Simulation summary

GaAl₂N₃ in P3m1, no. 156, -3% biaxial strain in the (0001) plane
functional: rSCAN
computed band gap: 3.38 eV
measured: GaAl2N3 (alloy, P63mc): band gap 4.87 eV (film, optical transmittance and reflectance)